Computed values

Within r²SCAN, YSc2InN4 [P2/m] is found to have an a-axis lattice constant of 5.665 angstrom, a lattice constant b of 3.297 angstrom, a unit-cell parameter c of 5.725 angstrom and a cell angle beta (conventional cell) of 109.8 °.
V2HfSi [Fm-3m] was studied in GGA-PBEsol (remark: doubtful), where its a-axis lattice constant equals 6.110 angstrom, its ρ equals 8.984 g cm⁻³, its average nearest-neighbor distance ⟨dNN⟩ equals 2.646 angstrom and its separation of the closest pair of atoms equals 2.646 angstrom.
Within GGA-PBEsol, TiTaC2 [R-3m] is found to have an a-axis lattice constant of 3.097 angstrom, a unit-cell parameter c of 15.12 angstrom, a ρ of 10.03 g cm⁻³, an average nearest-neighbor distance ⟨dNN⟩ of 2.181 angstrom and a separation of the closest pair of atoms of 2.174 angstrom.
Within PBE+D3(BJ), a Bi dopant on a Se site (BiSe) (site 1 of 4) in In6Ga6TeS2Se9 [P31m] (1/9 substitution) is found to have an a-axis lattice constant of 6.708 angstrom, a unit-cell parameter c of 17.04 angstrom, an average of the 3 shortest interatomic distances from the doping site of 2.911 angstrom and a relative change in volume per atom of 1.987 %.
Within PBE+D3(BJ), NaBH8O7 [P-1] is found to have an a-axis lattice constant of 6.615 angstrom, a lattice constant b of 6.981 angstrom and a unit-cell parameter c of 7.239 angstrom. When it is measured, a = 6.837 Å (single crystal, single-crystal X-ray diffraction, on the paper's own axes).
Na2NiAlF7 [Imma] was studied in GGA-PBEsol, where its a-axis lattice constant equals 7.028 angstrom, its lattice constant b equals 10.03 angstrom, its unit-cell parameter c equals 7.347 angstrom, its ρ equals 3.393 g cm⁻³, its average nearest-neighbor distance ⟨dNN⟩ equals 1.935 angstrom and its avg. distance from Al to its 6 NNs equals 1.816 angstrom. Experiment gives Na2NiAlF7 (Imma) a = 7.07, b = 10.04, c = 7.31 Å (powder, on the paper's own axes).
Within GGA-PBE, Ti2MnFe [P4/mmm] (ε_biaxial = +1.5%, strain plane (001)) is found to have an a-axis lattice constant of 3.012 angstrom and a unit-cell parameter c of 5.898 angstrom.
Within GGA-PBE, B2 ScCu [Pm-3m] is found to have an a-axis lattice constant of 3.259 angstrom, a ρ of 5.207 g cm⁻³, an average nearest-neighbor distance ⟨dNN⟩ of 2.822 angstrom and an avg. distance from Sc to its 8 NNs of 2.822 angstrom. Experimentally, ScCu (Pm-3m) has a = 3.256 Å (diffraction).
A Ga dopant on a Ti site (GaTi) in HfTiSe2Te2 [P3m1] (1/4 substitution) was studied in r2SCAN+D3(BJ), where its a-axis lattice constant equals 3.775 angstrom, its unit-cell parameter c equals 12.92 angstrom, its average of the 6 shortest interatomic distances from the doping site equals 2.724 angstrom and its relative change in volume per atom equals 1.337 %.
Within GGA-PBEsol, a P dopant on an O site (PO) (site 4 of 4) in Re2MoO9 [Cmmm] (1/18 substitution) is found to have an a-axis lattice constant of 7.328 angstrom, a lattice constant b of 12.84 angstrom, a unit-cell parameter c of 3.954 angstrom, an average of the 2 shortest interatomic distances from the doping site of 2.141 angstrom and a relative change in volume per atom of 5.020 %.
Within GGA-PBE, In3Al3P2Sb4 [P3m1] is found to have an a-axis lattice constant of 4.377 angstrom and a unit-cell parameter c of 21.59 angstrom.
Within GGA-PBE, TiNbMo2 [Imm2] is found to have an a-axis lattice constant of 3.192 angstrom, a lattice constant b of 4.474 angstrom, a unit-cell parameter c of 9.208 angstrom, a ρ of 8.402 g cm⁻³, an average nearest-neighbor distance ⟨dNN⟩ of 2.720 angstrom and a separation of the closest pair of atoms of 2.688 angstrom.
2H-tantalum disulfide [P6_3/mmc] was studied in PBE+D3(BJ), where its a-axis lattice constant equals 3.301 angstrom, its unit-cell parameter c equals 12.04 angstrom, its ρ equals 7.162 g cm⁻³, its average nearest-neighbor distance ⟨dNN⟩ equals 2.467 angstrom and its mean interlayer d-spacing equals 6.021 angstrom. Measurements on it find a = 3.314 Å (hexagonal) and a density of 6.93 g/cm³ (2s, x-ray).
Within GGA-PBEsol, Al substituting for Ga in Ga [Cmce] (1 in 32) is found to have an a-axis lattice constant of 4.498 angstrom, a lattice constant b of 7.661 angstrom, a unit-cell parameter c of 4.507 angstrom, an average of the 7 shortest interatomic distances from the doping site of 2.691 angstrom and a relative change in volume per atom of 0.033 %.
N substituting for C (site 2 of 2) in Si3C2 [R-3m] (1 in 16) was studied in GGA-PBE, where its a-axis lattice constant equals 3.154 angstrom, its unit-cell parameter c equals 41.22 angstrom, its average of the 4 shortest interatomic distances from the doping site equals 1.952 angstrom and its relative change in volume per atom equals -0.675 %.
Li substituting for Zn in C15 MgZn2 [Fd-3m] (1 in 16) was studied in GGA-PBE, where its a-axis lattice constant equals 7.383 angstrom, its average of the 6 shortest interatomic distances from the doping site equals 2.597 angstrom and its relative change in volume per atom equals -0.072 %.